First-principles data

1. ZrRh (Cmcm): r2SCAN heat of formation -0.87 eV/atom
2. Y3As2S (Immm): r2SCAN heat of formation -2.01 eV/atom
3. K2C2O4 (P21/c): r²SCAN+rVV10 heat of formation -1.72 eV/atom [experiment: K2C2O4 (phase not stated): formation enthalpy = -1346 kJ/mol (298 K)]
4. monoclinic NbTe2: r²SCAN+D4 heat of formation -0.55 eV/atom
5. CoCa16Si7O32 (P1): r²SCAN0 heat of formation -3.23 eV/atom
6. Ba3P6O6N8 (P-3): r²SCAN+rVV10 heat of formation -1.86 eV/atom
7. Sr2CuSi (Amm2): r2SCAN heat of formation -0.30 eV/atom
8. Cu3SbSe4 (I-42m): r²SCAN+rVV10 heat of formation -0.22 eV/atom [experiment: formation enthalpy = -178.6 kJ/mol (298 K, EMF)]
9. TlLa5Se8 (I-4): r²SCAN+rVV10 heat of formation -2.16 eV/atom
10. Ta3LaSr2O11 (Immm): r2SCAN heat of formation -3.37 eV/atom
11. Zr3PdGa3 (C2/m): r2SCAN heat of formation -0.73 eV/atom
12. Ru16CuBa7O48 (Cm): r²SCAN+U heat of formation -1.45 eV/atom
13. AuHf4C2N (R-3m): PBEsol heat of formation -1.12 eV/atom
14. Zr2Hf4C5 (C2/m): r2SCAN heat of formation -1.02 eV/atom
15. Lu3As2Se (P-3m1): r²SCAN+rVV10 heat of formation -1.81 eV/atom
16. Zr2CSe MAX phase (P63/mmc): r2SCAN heat of formation -1.39 eV/atom
17. CuPd3Er4 (Im-3m): r2SCAN heat of formation -0.80 eV/atom
18. Fe13Ge3 (Pm-3m): r2SCAN heat of formation -0.03 eV/atom
19. Zr2NaN3O12 (R-3c), no spin: HSE06 heat of formation -1.13 eV/atom
20. Ta4BTe8 (Pbam): r2SCAN heat of formation -0.48 eV/atom
21. Tl4Si5O12 (C2/c): r2SCAN heat of formation -2.42 eV/atom
22. CdBiSb (P1): r²SCAN+rVV10 heat of formation 0.06 eV/atom
23. Ag5Sr (P6/mmm): r2SCAN heat of formation -0.18 eV/atom
24. NiCoAs2 (P-3m1): PBEsol heat of formation -0.32 eV/atom
25. HfMg6S8 (Fm-3m): r2SCAN heat of formation -1.70 eV/atom
26. Ga7BiAg8Se8S8 (P1): r²SCANh heat of formation -0.56 eV/atom
27. Ce4Te3 (I-43d): r²SCAN+rVV10 heat of formation -1.42 eV/atom
28. As4S4 (C2/c): r²SCAN+rVV10 heat of formation -0.16 eV/atom [experiment: formation enthalpy = -33.6 kJ/mol for AsS (at 298 K, by fluorine bomb calorimetry)]
29. Fe2Cs4O5 (C2/c): HSE06 heat of formation -1.56 eV/atom
30. Ta2TiN4 (Cmcm): r2SCAN heat of formation -1.34 eV/atom
31. PbTl2O4 (Fd-3m): HSE06 heat of formation -0.69 eV/atom
32. SnAlPd4Mn2 (R-3m): r2SCAN heat of formation -0.62 eV/atom